Simulation summary

Formula, Symmetry, Case, Theory, Remark, Result, measured
monoclinic CuNbO3, "C2/m, #12", -3% (100) biaxial strain, DD-RSH-CAM, -, calculated smallest valence-to-conduction band gap at the same k-point 3.092 eV, "unstrained CuNbO3 (C2/m): smallest direct gap = 2.09 eV (powder, diffuse reflectance)"
tetragonal La5YAu4In2, "I4mm, #107", lattice fixed to that of La5YAu4Ag2, PBEsol, "doubtful: the average over energy may be far from the value at the Fermi level itself, and can even change the other way", N(E) within ~0.4 eV of E_F 0.851 states/eV per atom, -
tetragonal LaZnSi, "P4/nmm, #129", lattice fixed to that of LaZnAl, r2SCAN, -, mean distance to the closest neighbouring atom 2.798 Å; average Si-site bond length (4 nearest neighbors) 2.625 Å, -
orthorhombic CdSnPAs, "I212121, #24", -1% (100) biaxial strain, HISS, -, calculated smallest valence-to-conduction band gap at the same k-point 1.178 eV; E(ε) − E(0) 1.510 meV/atom; ⟨σ_∥⟩ (tension positive) -0.933 GPa, -
HfSi2C3, P3m1, -, rev-vdW-DF2, doubtful, m_e* 0.68 m₀, -
orthorhombic Li2MgCdBiSb, "Pmm2, #25", +5.4% shear deformation between [001] and [100], HSE06, -, mean distance to the closest neighbouring atom 2.863 Å; smallest first-neighbour distance of bismuth 2.859 Å; longest Bi bond length in the first coordination shell 2.994 Å, -
tetragonal LiZn2ScSe4, "I-42m, #121", at a pressure of 1.5 GPa, PBEsol0, -, calculated smallest valence-to-conduction band gap at the same k-point 3.985 eV, -
orthorhombic ordered Ta0.25Nb0.75, "Cmcm, #63", -, PBEsol, -, B_0 190 GPa, -
trigonal TiMo3S4Te4, "P3m1, #156", -0.5% uniaxial strain parallel to [11-20], r²SCAN+D3(BJ), -, mean lateral strain ε_lat 0.140 %, -
trigonal Cu3O, "P-31m, #162", at a pressure of 3 GPa, PBEsol, -, mean atomic volume 10.4 A^3/atom, -
cubic MoCd4, "Im-3m, #229", -, PBEsol, -, B_0 53 GPa, -
tetragonal ordered In0.25Al0.75Sb, "I-42m, #121", -1% (100) biaxial strain, r2SCAN, -, mean atomic volume 30.4 A^3/atom, -
orthorhombic InAlB2P4, "Pmm2, #25", -, PBEsol, -, calculated smallest valence-to-conduction band gap at the same k-point 0.342 eV, -
monoclinic ordered Al1.5In0.5S3, "Cm, #8", -, r2SCAN, -, mean atomic volume 25.6 A^3/atom, -
rhombohedral Lu2C3N6, "R32, #155", +2.25% (10-10) biaxial strain, PBEsol, -, frequency of the lowest Γ-point optical mode (negative values denote imaginary frequencies) 93.52 1/cm; mean high-frequency relative permittivity 4.000; polarization-averaged long-wavelength refractive index 2.000, -
cubic V4Co4SiGe3, "P-43m, #215", -, GW (G0W0@PBEsol), -, calculated smallest valence-to-conduction band gap at the same k-point 1.318 eV, -
LaFe2Al, R-3m, -, HSE06, doubtful; without LO-TO splitting, highest Γ-point phonon frequency 347 1/cm, -
tetragonal Ga4NAs2Sb, "I-42m, #121", -, GLLB-SC, doubtful, harmonic average of the effective mass of holes over crystal directions 0.123 m₀, -
CuBS2, I-42d, +0.5% uniaxial strain along [110], r2SCAN, -, a 5.000 Å; c 9.019 Å; ρ 4.079 g/cm3; mean distance to the closest neighbouring atom 2.027 Å; smallest first-neighbour distance of sulfur 1.948 Å; longest S bond length in the first coordination shell 1.951 Å, "unstrained CuBS2 (I-42d): a = 5.044, c = 8.947 Å (powder X-ray diffraction)"
rhombohedral CaLa2Cu, "R-3m, #166", -, HSE06, -, frequency of the lowest Γ-point optical mode (negative values denote imaginary frequencies) 37.59 1/cm, -
tetragonal aluminum monophosphide (AlP), "P42/mnm, #136", -, PET-OMat-S (machine-learned potential), -, frequency of the lowest Γ-point optical mode (negative values denote imaginary frequencies) 50.99 1/cm, -
cubic Y3InO, "Pm-3m, #221", -, PBEsol, without LO-TO splitting, highest Γ-point phonon frequency 407 1/cm, -
wurtzite beryllium telluride, "P63mc, #186", +0.75% (11-20) biaxial strain, r2SCAN, -, calculated electronic band gap 2.53 eV, unstrained BeTe (F-43m): band gap = 2.8 eV (indirect)
BaPt3, R-3m, -, SOGGA11, -, mean atomic volume 25.2 A^3/atom, -
tetragonal ordered Mg0.5Zn0.5Lu, "P4/mmm, #123", -, PBEsol, -, B_0 55 GPa, -
hexagonal Ti4AlN2S, "P-6m2, #187", -, r2SCAN, -, ρ 4.576 g/cm3; mean distance to the closest neighbouring atom 2.234 Å; a 3.078 Å; c 12.32 Å; average N-site bond length (6 nearest neighbors) 2.100 Å, -
tetragonal BaAuZnGe2, "I4mm, #107", -, HSE06, -, N(E) within ~0.2 eV of E_F 0.305 states/eV per atom, -
hexagonal Sc2GeN, "P63/mmc, #194", -, MACE-MPA-0 (machine-learned potential), -, frequency of the lowest Γ-point optical mode (negative values denote imaginary frequencies) 79.97 1/cm, -
cubic La3CaAu, "Pm-3m, #221", -, MACE-MPA-0 (machine-learned potential), -, ΔH_f -0.13 eV/atom, -
cubic barium aluminum tantalate (Ba2AlTaO6), "Fm-3m, #225", -, evGW0@PBEsol, -, calculated smallest valence-to-conduction band gap at the same k-point 5.550 eV, -
monoclinic SrN3F, "P21/m, #11", -, PBEsol, -, polycrystalline shear wave velocity 2.442 km/s; Debye temperature from elastic constants 332.2 K, -
trigonal InAlPAs, "P3m1, #156", -3% uniaxial strain parallel to [1-100], GFN1-xTB (tight binding), -, mean atomic volume 23.2 A^3/atom, -